First-principles data

When rhombohedral CaGaZn2 [R-3m] is calculated with AM05 (remark: doubtful), the Fermi velocity averaged over the Fermi surface is 6.951 10⁵ m/s.

We ran OFR2 on ZnBi2 [P-3m1] and found that its Fermi velocity averaged over the Fermi surface is 7.336 10⁵ m/s.

When tetragonal InNbPt2 [P4/mmm] is calculated with DFT (PBEsol) (remark: doubtful), the Fermi velocity averaged over the Fermi surface is 4.218 10⁵ m/s.

We ran DFT (r2SCAN) on NiAs-type ScTe [P63/mmc] (remark: doubtful) and found that its Fermi velocity averaged over the Fermi surface is 2.987 10⁵ m/s.

When rhombohedral CGaHf2 [R3m] (under 4 GPa pressure) is calculated with hybrid DFT (HSE06), the Fermi velocity averaged over the Fermi surface is 7.580 10⁵ m/s.

We ran TM on tetragonal MgNi3 [I4/mmm] and found that its Fermi velocity averaged over the Fermi surface is 2.097 10⁵ m/s, its spin polarization near the Fermi level is -64.97 % and its maximum site-projected spin moment is 0.587 μ_B.

When orthorhombic AlInPSb [Pmmm] is calculated with DFT (PBEsol) (remark: doubtful), the Fermi velocity averaged over the Fermi surface is 8.494 10⁵ m/s.

When Heusler Au2CeIn is calculated with DFT (LDA) (remark: doubtful), the Fermi velocity averaged over the Fermi surface is 2.406 10⁵ m/s.

We ran DFT (PBEsol) on orthorhombic AgAu2Sb [Pmmm] (remark: doubtful) and found that its Fermi velocity averaged over the Fermi surface is 10.26 10⁵ m/s.

We ran DFT (r2SCAN) on CrCoPt2 [P4/mmm] (+1.5% biaxial strain in the (001) plane) (remark: doubtful) and found that its Fermi velocity averaged over the Fermi surface is 2.772 10⁵ m/s.

When rhombohedral AuBa2Ir [R3m] ((0001)-plane biaxial strain: -1.2%) is calculated with DFT (LDA), the Fermi velocity averaged over the Fermi surface is 2.345 10⁵ m/s, the strain energy is 4.007 meV per atom and the half-trace of the in-plane stress tensor (compression negative) is -1.528 GPa.

We ran DFT (PBEsol) on α-Ti and found that its Fermi velocity averaged over the Fermi surface is 2.539 10⁵ m/s.

When Cu3Ag [Pmm2] is calculated with WC (remark: doubtful), the Fermi velocity averaged over the Fermi surface is 9.639 10⁵ m/s.

We ran DFT (r2SCAN) on hexagonal Sb2Tl [P6/mmm] (fixed TlBi2 cell) (remark: doubtful) and found that its Fermi velocity averaged over the Fermi surface is 9.459 10⁵ m/s.

When hcp Rh [P6_3/mmc] is calculated with SCAN+rVV10 (remark: doubtful), the Fermi velocity averaged over the Fermi surface is 4.061 10⁵ m/s.

When tetragonal LiPt2Ta [P4/mmm] is calculated with DFT (PBEsol) (remark: doubtful), the Fermi velocity averaged over the Fermi surface is 5.874 10⁵ m/s and the C33 is 174.6 GPa.

We ran DFT (PBEsol) on rhombohedral GePtSr2 [R3m] (remark: doubtful) and found that its Fermi velocity averaged over the Fermi surface is 3.142 10⁵ m/s.

When AsAlNSb [P3m1] (on the lattice of InAlNSb) is calculated with r2SCAN+D3(BJ) (remark: doubtful), the Fermi velocity averaged over the Fermi surface is 7.450 10⁵ m/s.

Experiment gives unstrained MnTe (P63/mmc) an ordered moment of 4.62 μB (single crystal, for Mn, 2 K, single-crystal neutron diffraction). When MnTe [P63/mmc] (-2% biaxial strain in the (0001) plane) is calculated with DFT (PBEsol), the Fermi velocity averaged over the Fermi surface is 3.019 10⁵ m/s, the maximum site-projected spin moment is 3.675 μ_B, the strain energy is 4.259 meV per atom and the half-trace of the in-plane stress tensor (compression negative) is -1.540 GPa.